Calculated properties

Calculations on LuOF (R-3m) with SevenNet-l3i5 (machine-learned potential) yield a volume of 12 Å³ per atom. With vdW-DF, we obtain for the (110) Fe2PtPd surface (Pmmm) (film 6.5 angstroms in thickness) a work function of 4.8 eV. Calculations on a neutral Te-on-In antisite (site 1 of 3) in InGaTe2 (Pm) (24-atom cell) with rev-vdW-DF2 (remark: doubtful) yield a density of states within about 0.4 eV of the Fermi level of 0.417 states/eV per atom. With PBE, we obtain for N substituting for S in Li5CuO2S (P4/mmm) (1 in 4) a lattice constant a of 3.806 Å, a lattice constant c of 7.631 Å, a mean distance from the doped site to its 12 nearest neighbours of 2.504 Å and a change in volume per atom of -3.073 %. With LDA, we obtain for the (110) K2NaCl3 surface (I4/mmm) (film 9.3 angstroms in thickness) an electron affinity of 1.9 eV. Calculations on tin on the indium site (SnIn) in InAl3C3 (P-6m2) (substitution level 1/4) with vdW-DF-C09 yield a density of states within about 0.4 eV of the Fermi level of 0.276 states/eV per atom. With PBE, we obtain for the (010) surface of Nb5VN3 (Cm) (13.7 Å film) a mean distance to the nearest neighbour of 2.077 Å, a distance between the film's outermost nuclei of 12.07 Å and a shortest distance between two atoms of 1.988 Å. Calculations on arsenic on the selenium site (AsSe) in LiGaSSe (Pmn2_1) (As doping level: 12.5%) with PBEsol yield a largest spin moment on one atom of 0.251 μB. With PBEsol, we obtain for a neutral missing nitrogen atom (VN) in Hf4Al2CN (P-3m1) (32-atom simulation cell) a mean outward shift of the defect site's first shell of neighbours of 0.043 Å and a largest shift of a host atom of 0.047 Å. With HSE06, we obtain for the (010) surface of In2GaAs2Sb (Imm2) (13.1 Å film) a computed band gap of 1.1 eV. Calculations on a neutral F interstitial in Si4CGe3 (Amm2) (32-atom cell) with GFN1-xTB (tight binding) yield a density of states within about 0.4 eV of the Fermi level of 0.212 states/eV per atom. With LDA, we obtain for orthorhombic GeS (Pnma) a computed smallest direct gap of 1.105 eV. In experiments on it, the smallest direct gap is 1.7 eV (single crystal, 20 K, photoreflectance).